When NbW3C4 (space group P4/mmm) is calculated with MACE-MPA-0 (machine-learned potential), the lowest q = 0 optical phonon frequency ν_opt (minus sign if imaginary) is -92.45 cm⁻¹. When GeSi5 (space group P2/m) is calculated with LDA (remark: without LO-TO splitting), the highest Γ-point phonon frequency is 513 cm⁻¹. We ran rev-vdW-DF2 on SnZnO3 (space group R3m) (+2.4% biaxial strain in the (0001) plane, other dimensions held) and found that its ΔE vs. the undeformed cell is 13.51 meV atom⁻¹ and its average in-plane stress (σxx + σyy)/2 (tensile > 0) is 7.396 GPa. We ran PBEsol on TiZrBa2O6 (space group Pmm2) (-3% biaxial strain in the (001) plane) and found that its average in-plane stress (σxx + σyy)/2 (tensile > 0) is -9.683 GPa. We ran MACE-MPA-0 (machine-learned potential) on PtLi2H4 (space group I4/mmm) and found that its enthalpy of formation is -0.49 eV per atom. We ran HSE06@PBE on BaSrZr2O6 (space group Amm2) (+0.5% uniaxial strain along [001]) and found that its calculated band-gap energy is 5.15 eV. When AlIn3PAs3 (space group P3m1) is calculated with r2SCAN (remark: without LO-TO splitting), the highest Γ-point phonon frequency is 420 cm⁻¹. When a 2D slab of NbInS4 is calculated with HSEsol, the conduction band minimum below the vacuum level is 5.97 eV. Measurements on unstrained TiO2 (rutile, P42/mnm) find a band gap of 3.0 eV. When rutile (TiO2) (-1.5% biaxial strain in the (100) plane) is calculated with r2SCAN, the calculated band-gap energy is 2.31 eV. We ran r2SCAN+D3(BJ) on YI (space group P-3m1) and found that its bulk modulus is 24 GPa. We ran mBJ on SnZrSr2O6 (space group Fm-3m) (remark: doubtful) and found that its directional harmonic mean hole mass ⟨1/mh*⟩⁻¹ is 1.473 mₑ. When a 2D slab of CaCl2 is calculated with PBEsol, the conduction band minimum below the vacuum level is 2.43 eV. When Ag (P63/mmc) is measured, the volume is 17.81 Å³/atom (diffraction). When hcp Ag is calculated with PBE, the average volume per atom is 17.9 Å³ per atom. When Hf2TiVO8 (space group Cm) (-1.5% uniaxial strain along [001]) is calculated with CHGNet 0.3.0+D3(BJ) (machine-learned potential), the ΔE vs. the undeformed cell is 1.237 meV atom⁻¹ and the tension-positive uniaxial stress is -1.918 GPa. Experiment gives ZnO (F-43m) a band gap of 3.27 eV (zinc blende). We ran PBEsol on ZnO (space group F-43m) and found that its calculated minimum vertical band gap is 0.603 eV. As measured, TaN (hexagonal) has a Young's modulus of 590 GPa. We ran PET-OMat-S (machine-learned potential) on theta-TaN (space group P-6m2) and found that its GH is 217.6 GPa, its E_VRH is 538.2 GPa, its elastic modulus C11 is 644.1 GPa, its elastic modulus C12 is 197.6 GPa, its elastic modulus C13 is 154.1 GPa and its elastic modulus C33 is 771.0 GPa. We ran HSE06 on ordered Cd0.5Hg0.5Se (space group P3m1) (-4.5% biaxial strain in the (11-20) plane, other dimensions held) and found that its calculated minimum vertical band gap is 0.552 eV. When MgCaOS (space group R3m) (at 2.5 GPa) is calculated with PBE, the average volume per atom is 15.7 Å³ per atom. We ran r2SCAN+D4 on a 2D slab of GaIn4AlS6 (remark: doubtful) and found that its conduction band minimum below the vacuum level is 4.17 eV. We ran PBEsol on Cd3SrF8 (space group Pm-3m) (at 4 GPa) and found that its static dielectric constant κ is 7.3. When CrTaN2 (space group Imm2) is calculated with MACE-MPA-0 (machine-learned potential), the lowest q = 0 optical phonon frequency ν_opt (minus sign if imaginary) is 170.6 cm⁻¹. When RbCs5I6 (space group P2/m) is calculated with AM05 (remark: doubtful), the directional harmonic mean hole mass ⟨1/mh*⟩⁻¹ is 1.054 mₑ. In experiments on WN (P-6m2), the volume is 10.23 Å³/atom (diffraction). We ran r2SCAN+SOC on δ-WN and found that its average volume per atom is 10.2 Å³ per atom. When CrMnLaGe2 (space group I-4m2) is calculated with PET-OMat-S (machine-learned potential) (remark: not the ground state), the lowest q = 0 optical phonon frequency ν_opt (minus sign if imaginary) is 118.0 cm⁻¹.